{"compound": "TiNbGe", "space_group": "#25", "method": "SevenNet-0 (machine-learned potential)", "atomic volume [Å³/atom]": 17}
{"compound": "Ti3Ir2NiZn3", "space_group": "#189", "method": "optPBE-vdW", "atomic volume [Å³/atom]": 15}
{"compound": "Cs4BeBi2", "space_group": "#166", "method": "GGA-PBEsol", "atomic volume [Å³/atom]": 50}
{"compound": "Hf4PtPd", "space_group": "#123", "system": "uniaxially strained by +2.4% along [001]", "method": "r2SCAN+SOC", "atomic volume [Å³/atom]": 19}
{"compound": "Cu2ZnGeTe4", "space_group": "I-4", "method": "SevenNet-l3i5 (machine-learned potential)", "atomic volume [Å³/atom]": 28}
{"compound": "ordered ZnSe0.125Te0.875", "space_group": "#115", "method": "BLYP+D3(BJ)", "atomic volume [Å³/atom]": 27}
{"compound": "Ti2Se", "space_group": "#194", "system": "-3.6% equibiaxial strain in (0001)", "observed": "unstrained Ti2Se (Pnnm): volume = 16.46 Å³/atom (diffraction)", "method": "LAK", "atomic volume [Å³/atom]": 17}
{"compound": "rock-salt BaO", "space_group": "Fm-3m", "method": "rigid-ion Morse (force field)", "atomic volume [Å³/atom]": 21}
{"compound": "CaPd2Sb", "space_group": "#166", "method": "revTPSS", "atomic volume [Å³/atom]": 21}
{"compound": "TaPd5", "space_group": "#65", "method": "SevenNet-l3i5 (machine-learned potential)", "atomic volume [Å³/atom]": 16}
{"compound": "scheelite-type BaMoO4", "space_group": "I41/a", "observed": "volume = 16.67 Å³/atom (298 K, diffraction)", "method": "vdW-DF3-opt1", "atomic volume [Å³/atom]": 16}
{"compound": "HfRuRhIn", "space_group": "#216", "method": "WC", "atomic volume [Å³/atom]": 16}
{"compound": "Rb2CaMgAs2", "space_group": "#115", "method": "vdW-DF-cx", "atomic volume [Å³/atom]": 31}
{"compound": "LiLa2CuO2S2", "space_group": "#115", "system": "+0.8% equibiaxial strain in (100)", "method": "GGA-PBEsol", "atomic volume [Å³/atom]": 17}
{"compound": "MgSc2In", "space_group": "Pmmm", "method": "GGA-PBEsol", "atomic volume [Å³/atom]": 22}
{"compound": "Sc2RuP", "space_group": "#38", "method": "HSEsol", "atomic volume [Å³/atom]": 17}
{"compound": "W4Nb3Mo", "space_group": "#8", "system": "+1.5% equibiaxial strain in (001)", "method": "PET-MAD-S 1.6 (machine-learned potential)", "atomic volume [Å³/atom]": 17}
{"compound": "SrAuPtSi2", "space_group": "#119", "method": "HSE", "atomic volume [Å³/atom]": 19}
{"compound": "TaNb2Mo2Rh", "space_group": "#107", "system": "at 8 gigapascals", "method": "PET-OMAD-S (machine-learned potential)", "atomic volume [Å³/atom]": 16}
{"compound": "Rh7Sn", "space_group": "#225", "method": "r2SCAN-L", "atomic volume [Å³/atom]": 15}
{"compound": "rhombohedral Sb", "space_group": "R-3m", "observed": "volume = 30.20 Å³/atom (diffraction)", "method": "HSE12s", "atomic volume [Å³/atom]": 31}
{"compound": "Ta2Mo3", "space_group": "#166", "method": "MS1", "atomic volume [Å³/atom]": 16}
{"compound": "Hf2MoAg", "space_group": "Fm-3m", "method": "SCAN", "atomic volume [Å³/atom]": 18}
{"compound": "BeGePAs", "space_group": "#9", "method": "PET-OMAD-S+D3(BJ) (machine-learned potential)", "atomic volume [Å³/atom]": 18}